Calculated properties

AlGa$_{3}$N$_{2}$P$_{2}$ (space group Cmm2, orthorhombic) (+3.6% equibiaxial strain in (001), other strain components zero) was studied in DFT-PBEsol, where its ⟨d$_{NN}$⟩ equals 2.121 Å, its min. N–1NN distance equals 1.997 Å and its longest N–neighbour distance in the first coordination sphere equals 2.114 Å. Within DFT-PBE, CdHgS$_{2}$ (space group P$\bar{4}$m2, tetragonal) is found to have a bulk modulus B$_{0}$ of 52 GPa. α-IrNa$_{2}$O$_{3}$ (+1.2% strain applied along the [010] axis) was studied in DFT-PBEsol, where its longest Ir–neighbour distance in the first coordination sphere equals 2.045 Å and its average lateral strain equals -0.361 %. Within GLLB-SC, Cd$_{3}$SSe$_{2}$ (space group R3, rhombohedral) is found to have an electron effective mass m* of 0.12 m_0. Within PET-MAD-S 1.6 (machine-learned potential), GeSi$_{3}$TaW$_{3}$ (space group Pmm2, orthorhombic) is found to have a formation enthalpy of 0.11 eV atom⁻¹. Within DFT-PBEsol, a 2D form of FeGa$_{2}$S$_{4}$ (+1.5% in-plane biaxial strain) is found to have a magnetic moment of 0.55 μB/atom. HfReS$_{2}$Te$_{2}$ (space group Imm2, orthorhombic) was studied in DFT-PBE, where its mean atomic volume equals 25.1 Å^3/atom. AlIn$_{2}$N$_{4}$Y (space group P3m1, trigonal) (biaxially strained by +2.25% in the (0001) plane) was studied in PW91, where its calculated energy gap equals 0.71 eV. Within WC, Hf2Zr2CN3 (space group R-3m) is found to have an average DOS within approximately ±0.2 eV of the Fermi level of 0.294 states/eV per atom. ZnPbO2 (space group P4mm) (+0.8% uniaxial strain along [110]) was studied in GLLB-SC, where its calculated energy gap equals 3.21 eV. Be2Cu (space group Fd-3m) was studied in RPBE, where its mean atomic volume equals 9.2 Å^3/atom. Within PBEsol+D3(BJ), AsGaInSb (space group Pmm2, orthorhombic) (biaxially strained by +3% in the (001) plane) is found to have a lowest optical phonon frequency at Γ (imaginary shown as negative) of 45.24 1/cm. Within DFT-PBEsol, La$_{2}$MgO$_{4}$ (space group I4/mmm, tetragonal) is found to have a direction-averaged hole mass m$_{h}$ (harmonic mean) of 1.739 m_0. Within HSE06@PBE, rock-salt BrNa (space group Fm$\bar{3}$m, cubic) is found to have a calculated E$_{g}$^dir of 5.338 eV. In experiments on it, the band gap is 7.5 eV (rock-salt, approximate). AlBiO$_{6}$Pb$_{2}$ (space group Fm$\bar{3}$m, cubic) was studied in DFT-r2SCAN (remark: doubtful), where its direction-averaged hole mass m$_{h}$ (harmonic mean) equals 1.382 m_0. Within DFT-PBE, Ge$_{7}$Sn (space group P3m1, trigonal) (biaxially strained by +3% in the (0001) plane) is found to have a mean atomic volume of 26.7 Å^3/atom. Within PBE+rVV10L, ZrTaNb2N4 (space group R-3m) (at 4 GPa) is found to have an average DOS within approximately ±0.2 eV of the Fermi level of 0.386 states/eV per atom. Within DFT-PBEsol, AsBGaSb (space group P3m1, trigonal) is found to have an average DOS within approximately ±0.2 eV of the Fermi level of 0.410 states/eV per atom and an avg. Fermi velocity v$_{F}$ of 8.358 10⁵ m/s. CSi$_{2}$ (space group P3m1, trigonal) was studied in DFT-r2SCAN, where its average DOS within approximately ±0.2 eV of the Fermi level equals 0.172 states/eV per atom. Al$_{2}$Ga$_{3}$Sb$_{5}$ (space group R3m, rhombohedral) (+3% axial strain along [11$\bar{2}$0] at fixed cross-section) was studied in MACE-MPA-0 (machine-learned potential), where its strain energy E$_{s}$ equals 7.278 meV per atom and its σ (uniaxial, tension positive) equals 2.530 GPa. Within DFT-PBE, CdInS$_{4}$Sb (space group I$\bar{4}$, tetragonal) is found to have an electron effective mass m* of 0.60 m_0. OSTa (space group Pmn2$_{1}$, orthorhombic) (under 3 GPa pressure) was studied in DFT-PBEsol, where its average DOS within approximately ±0.2 eV of the Fermi level equals 0.527 states/eV per atom. Within DFT-r2SCAN, O$_{4}$SiZn$_{2}$-II is found to have a mean atomic volume of 11.4 Å^3/atom. Measurements on O4SiZn2 (R-3) find a volume of 12.46 Å³/atom (diffraction). Within DFT-PBEsol, B1 BrRb (biaxially strained by -1% in the (001) plane) is found to have a mass density of 3.482 g/cc, a ⟨d$_{NN}$⟩ of 3.390 Å, a min. Rb–1NN distance of 3.390 Å, a longest Rb–neighbour distance in the first coordination sphere of 3.432 Å and a strain perpendicular to the (001) plane of 0.248 %. As measured, unstrained BrRb (face-centred cubic, Fm-3m) has a density of 3.35 g/cm³.